[GGA-PBEsol] sinoite (Si2N2O), +2.4% biaxial strain in the (010) plane (remark: without LO-TO splitting): top zone-centre optical mode = 1017 1/cm
[SevenNet-l3i5+D3(BJ) (machine-learned potential)] Sn3S5Se in P3m1: second-order elastic constant C44 = 9.77 GPa, Poisson's ratio (Voigt–Reuss–Hill average) = 0.274
[SevenNet-0+D3(BJ) (machine-learned potential)] P-AuBr, -1.6% biaxial strain in the (001) plane: V/N = 26.8 Å3/atom; vs lab value: unstrained AuBr (P42/ncm): volume 28.02 Å³/atom (diffraction)
[WC] ilmenite-type MnSnO3 (remark: not the ground state): net magnetic moment μ = 1.00 Bohr magnetons per atom
[GGA-PBEsol] HfZr3Se8 in No. 123: crystal density = 6.549 g/cm^3, mean nearest-neighbour (NN) spacing = 2.812 Å, unit-cell parameter a = 4.597 Å, c-axis length = 13.00 Å, average of the 4 shortest interatomic distances from the Se site = 2.815 Å
[GGA-PBE] Cs2MoLiF6 in No. 225: largest local magnetic moment (spin contribution) = 1.715 μB
[GGA-PBEsol] α2-Ti3Ga, +1.5% biaxial strain in the (0001) plane, other dimensions held: mean nearest-neighbour (NN) spacing = 2.796 Å, shortest bond length from Ga to its first coordination sphere = 2.807 Å, d_max from Ga to its first coordination shell = 2.852 Å
[AM05] CoRhAl2 in No. 123, on the lattice of CoNiAl2: density of states N(E) averaged over approximately EF ± 0.2 eV = 0.380 states/eV per atom, average electron speed at the Fermi level = 3.352 10⁵ m/s, DOS spin polarization near EF = 10.12 %, largest local magnetic moment (spin contribution) = 0.174 μB
[r2SCAN+D3(BJ)] c-BN, at 1.5 GPa: average high-frequency dielectric constant = 4.443, orientationally averaged refractive index in the long-wavelength limit = 2.108, birefringence Δn (ne − no) = 0.000; vs lab value: BN (cubic (zincblende), F-43m) at ambient pressure: refractive index 2.117 (at 589 nm, 300 K); BN (hexagonal layered (hBN), P63/mmc) at ambient pressure: size of the birefringence 0.9 (single crystal, at 250 nm, optically negative, imaging spectroscopic ellipsometry); BN (zincblende, F-43m) at ambient pressure: electronic permittivity 4.5
[r²SCAN] C7Si in No. 156: crystal density = 3.418 g/cm^3, mean nearest-neighbour (NN) spacing = 1.575 Å, unit-cell parameter a = 2.664 Å, c-axis length = 8.866 Å, average of the 4 shortest interatomic distances from the C site = 1.626 Å
[PET-OMat-S (machine-learned potential)] hcp Al in P63/mmc (remark: without LO-TO splitting): top zone-centre optical mode = 286 1/cm
[PET-MAD-S 1.6 (machine-learned potential)] CoB in No. 62, at 5 GPa: V/N = 7.4 Å3/atom; vs lab value: CoB (Pnma) at ambient pressure: volume 7.86 Å³/atom (diffraction)